r2SCAN meta-GGA gives Cs₂HfF₆ (cesium hexafluorohafnate) (P-3m1) a mean atomic volume of 19.5 Å³ per atom. When it is measured, the volume is 19.65 Å³/atom (diffraction). r2SCAN meta-GGA gives Ti2VMo2 (R-3m) a mean atomic volume of 15.4 Å³ per atom. r²SCAN+rVV10 gives inverse spinel magnesium indium oxide (Imma) a mean atomic volume of 12.4 Å³ per atom. HSE06 hybrid DFT gives MnN (manganese mononitride) (R3m) a mean atomic volume of 11.7 Å³ per atom. r2SCAN meta-GGA gives intermetallic La₂Y₃Pt₄ (P2₁/c) a mean atomic volume of 24.6 Å³ per atom. r2SCAN meta-GGA predicts that Ir2Ga (Pnma) has a mean atomic volume of 14.1 Å³ per atom. HSEsol gives BaMg₈Cd₂₃Se₃₂ (barium magnesium cadmium selenide) (P-42m) a mean atomic volume of 27.9 Å³ per atom. r²SCAN+rVV10 predicts that Cd₄Te₂SeS (I-42m) has a mean atomic volume of 30.5 Å³ per atom. r2SCAN meta-GGA gives intermetallic Ti₃Ga₄ (I4/mmm) a mean atomic volume of 16.0 Å³ per atom. r2SCAN meta-GGA gives CaLaPd2In4 (Amm2) a mean atomic volume of 23.3 Å³ per atom. vdW-DF3-opt2 gives intermetallic Ba₂Zn (I4/mmm) a mean atomic volume of 41.0 Å³ per atom. r2SCAN meta-GGA gives CdCu₂GeTe₄ (I-42m) a mean atomic volume of 28.6 Å³ per atom. r²SCAN+rVV10 predicts that HfTi₄N₄ (hafnium titanium nitride) (C2/m) has a mean atomic volume of 11.0 Å³ per atom. r2SCAN meta-GGA gives LiBiO₃ (lithium bismuthate) (Pccn) a mean atomic volume of 11.8 Å³ per atom. r²SCAN+rVV10 predicts that rock-salt indium arsenide (Fm-3m) has a mean atomic volume of 22.6 Å³ per atom. Experiment gives InAs (F-43m) a volume of 27.79 Å³/atom (diffraction). r2SCAN meta-GGA gives intermetallic Ta₄Nb₄Ru (I4/mmm) a mean atomic volume of 17.4 Å³ per atom. r²SCANh gives AgB3O5 (Pna21) a mean atomic volume of 9.2 Å³ per atom. HSE06 hybrid DFT gives LuInO₃ (lutetium indium oxide) (Pba2) (spin polarization neglected) a mean atomic volume of 13.6 Å³ per atom. r²SCAN+rVV10 predicts that intermetallic Pd₃Pt₄Al (I4/mmm) has a mean atomic volume of 14.7 Å³ per atom. r2SCAN meta-GGA predicts that intermetallic Ca₅Sn₂ (Cccm) has a mean atomic volume of 32.5 Å³ per atom. r²SCAN+rVV10 gives orthorhombic bismuth(III) sulfide a mean atomic volume of 26.8 Å³ per atom. In experiments on it, the volume is 24.91 Å³/atom (diffraction). r2SCAN meta-GGA predicts that AgAlSnS₄ (silver aluminum tin sulfide) (I-4) has a mean atomic volume of 24.2 Å³ per atom. r²SCAN+rVV10 gives ordered Hg₀.₂₅Cd₀.₇₅Se (P-43m) a mean atomic volume of 28.6 Å³ per atom. r2SCAN meta-GGA gives intermetallic PrFeCo₄ (P-6m2) a mean atomic volume of 14.7 Å³ per atom.